| Formula | Symmetry | Case | experimental value | Method | Remark | Result |
|---|---|---|---|---|---|---|
| KTlRe2O8 | Pmn21 | (001) surface | - | r2SCAN | - | specific surface energy 0.2 J/m² |
| Cd₂AsP | P2₁2₁2₁, no. 19 | - | - | r2SCAN | - | net magnetic moment μ 0.0 μB/atom |
| BePo | P6₃mc, no. 186 | temperature: 300, mass of: Po, mass: 127.6 | - | Boltzmann equation in r2SCAN, with Po's mass set to 127.6 | - | r2SCAN Boltzmann-transport lattice thermal conductivity κ_lat at 300 K, averaged over x, y and z, with the mass of one element artificially changed 73.46 W m-1 K-1; r2SCAN Boltzmann-transport lattice thermal conductivity κl along the best-conducting direction at 300 K after mass substitution on one element 73.58 W m-1 K-1; smallest principal component of the lattice thermal conductivity tensor at 300 K from the Boltzmann transport equation with r²SCAN and a modified mass for one element 73.20 W m-1 K-1; lattice thermal conductivity anisotropy κ_max/κ_min at 300 K with one element's mass changed (BTE, r2SCAN) 1.01; direction-averaged κL at 300 K without isotope scattering (r2SCAN phonon BTE, modified atomic mass for one element) 73.46 W m-1 K-1; mean relative phonon linewidth at 300 K (BTE, r2SCAN, one element's mass changed) 0.33 % |
| NaBiSe2 | P41212 | - | - | r2SCAN+rVV10 | - | net magnetic moment μ 0.0 μB/atom |
| AgAlTe₂ | P4̄m2, no. 115 | carriers: holes | - | a model fitted to full electron-phonon transport (PBEsol, on bands fitted to HSE06's, with spin-orbit coupling) | - | p-type PF_max (averaged over directions, model fitted to full electron-phonon matrix elements) 9.6 μW/(cm K²) |
| Ba₂C₁₂HF | P6̄m2, no. 187 | - | - | PBEsol | - | ρ(300 K) for 8 nm × 8 nm wire 13.8 μΩ·cm |
| TaIrSi | F4̄3m, no. 216 | - | - | r2SCAN+rVV10 | - | bulk modulus B0 233 GPa |
| WO3 | Pc | - | WO3 (P21/c): volume 13.22 Å³/atom (diffraction) | HSE06 | - | volume 14 Å3/atom |
| Sc4Ge2O4Te | I4/mmm | - | - | r2SCAN | - | enthalpy of formation -2.6 eV/atom |
| BN | P63/mmc | - | BN (phase not stated): formation enthalpy -254.4 kJ/mol (298 K) | HSE06 | - | enthalpy of formation -1.3 eV/atom |
| TbMoN3 | I41 | - | - | HSE06 | 4f levels left out | theoretical energy gap 1.7 eV |
| Pb₄HfSn₃O₁₂ | R3, no. 146 | - | - | r2SCAN+rVV10 | - | ρ_calc 7.87 g/cm³; signed distance to the hull of all other phases (positive above) 57 meV per atom; cohesive energy 5.11 eV/atom |